HSE06+D3 gives In2Se3 (#160) a total magnetic moment per atom of 0.00 μB per atom. a calculation of effective masses (r2SCAN on HSE06's structure, without spin-orbit coupling) predicts that tetragonal double perovskite Sr2CdWO6 has an averaged hole mass from the r2SCAN meta-GGA of 3.82 m_0, an electron density-of-states effective mass of 5.10 m_0, a lightest principal electron mass of 2.46 m_0, a heaviest principal electron mass of 3.70 m_0, an energy separation to the next conduction band at the CBM of 0.19 eV and a hole density-of-states effective mass of 9.20 m_0. r2SCAN meta-GGA gives PbSe2 (#140) a mean atomic volume of 27.3 Å3/atom. r2SCAN+rVV10, for one domain at 0 K gives BaGa2SiS6 (#1) an absolute c-axis piezoelectric strain coefficient d33 of 1.2 pC/N. r2SCAN meta-GGA predicts that AgRhS2 (#166) has a mean atomic volume of 19.3 Å3/atom. HSE06 hybrid DFT gives Ga2AlN3 (#36) a total magnetic moment per atom of 0.00 μB per atom. r2SCAN+rVV10 predicts that Cs2Cu5Se4 (#63) has a calculated density of 5.98 g/cm^3, a ΔE vs. competing phases of 17 meV/atom, a cohesion energy of 3.59 eV per atom and a N(EF) of 0.39 per eV per atom. As measured, Cu2ZnSnS4 (I-4) has a formation enthalpy of -468 kJ/mol (at 298 K, by reaction calorimetry from simple sulphides). r2SCAN meta-GGA predicts that wurtzstannite Cu2ZnSnS4 has a formation energy from the elements of -0.57 eV per atom. r2SCAN+rVV10 gives BaHSeI (#186) a calculated density of 4.11 g/cm^3, a ΔE vs. competing phases of 42 meV/atom and a cohesion energy of 3.54 eV per atom. r2SCAN+rVV10 gives Hg2Zn2(SO4)3 (#15) a mean atomic volume of 13.1 Å3/atom. Experiment gives CuTeCl (I41/amd) an optical gap of 1.4 eV (single crystal, 298 K, spectral reflectance). HSE06 hybrid DFT gives CuTeCl (#63) a calculated Eg of 0.46 eV. r2SCAN meta-GGA predicts that LaScZr (#187) has a formation energy from the elements of 0.20 eV per atom. In the lab, Bi2TeSe2 (alloy, R-3m) shows a band gap of 0.25 eV (ARPES at 10-80 K). r2SCAN+rVV10 predicts that skippenite (Bi2TeSe2) (#166) has a calculated Eg of 0.99 eV. DD-r2SCANH with spin-orbit coupling gives CsClF (#139) a calculated Eg of 6.95 eV. r2SCAN meta-GGA gives Cs2LiTaS4 (#70) a total magnetic moment per atom of 0.00 μB per atom. r2SCAN meta-GGA predicts that LuMgAlC2 (#156) has a total magnetic moment per atom of 0.00 μB per atom. r2SCAN meta-GGA predicts that CdAlSbTe (#156) has a calculated density of 5.04 g/cm^3, a ΔE vs. competing phases of 22 meV/atom and a cohesion energy of 2.77 eV per atom. r2SCAN meta-GGA predicts that CaCu (#63) has a mean atomic volume of 23.6 Å3/atom. GGA-PBEsol gives NaYO2 (#166) a formation energy from the elements of -2.85 eV per atom. r2SCAN+rVV10 gives ordered Sn0.5Ge0.5Cl2 (#38) a formation energy from the elements of -0.92 eV per atom. r2SCAN+rVV10 predicts that Cs3PO2S2 (#62) has a total magnetic moment per atom of 0.00 μB per atom. phonons alone in PBEsol, at 300 K predicts that YPd2Si2 (I4/mmm) has an electronic mean free path ℓ at T = 300 K of 8.1 nm. r2SCAN meta-GGA gives BaSb2O4 (#11) a total magnetic moment per atom of 0.00 μB per atom. r2SCAN meta-GGA predicts that Li2AuSn (#216) has a calculated density of 8.05 g/cm^3, a ΔE vs. competing phases of -56 meV/atom, a cohesion energy of 3.01 eV per atom and a N(EF) of 0.24 per eV per atom.